Computed values

At the HISS level, La2Rh4CoBi3 (P-4m2) shows a mean atomic volume of 21.8 Å3/atom.

Measurements on unstrained As2Te3 (C2/m) find a volume of 28.25 Å³/atom (diffraction). According to PET-OMat-S+D3(BJ) (machine-learned potential), α-As2Te3 (C2/m) (-2.4% equibiaxial strain in (100)) has a mean atomic volume of 26.9 Å3/atom.

At the rVV10 level, C4H8N3O4As (P1) shows a mean atomic volume of 9.8 Å3/atom.

In the lab, C6I6 (P21/c) shows a volume of 25.07 Å³/atom (100 K, diffraction). According to r2SCAN+D3(BJ), C6I6 (P21/c) has a mean atomic volume of 25.4 Å3/atom.

At the r2SCAN+D3(BJ) level, NaNCO (Cmcm) (P = 8 GPa) shows a mean atomic volume of 11.5 Å3/atom.

At the HSE06 level, SrMg2Cd6 (Immm) shows a mean atomic volume of 24.7 Å3/atom.

At the MEAM (force field) level, Fe5Pt3 (I-4m2) shows a mean atomic volume of 13.0 Å3/atom.

At the r2SCAN level, MgHg2Zn3S6 (Pmm2) (at 2 GPa) shows a mean atomic volume of 21.5 Å3/atom.

According to r2SCAN, Ca2PbBiO6 (R3) has a mean atomic volume of 14.7 Å3/atom.

According to r2SCAN+rVV10, BaPtGe2 (R-3m) has a mean atomic volume of 23.4 Å3/atom.

Experiment gives Ta (P-421m) a volume of 18.41 Å³/atom (diffraction). According to PBEsol, face-centered cubic Ta has a mean atomic volume of 18.2 Å3/atom.

According to PBEsol, V8Nb (I4/mmm) has a mean atomic volume of 13.5 Å3/atom.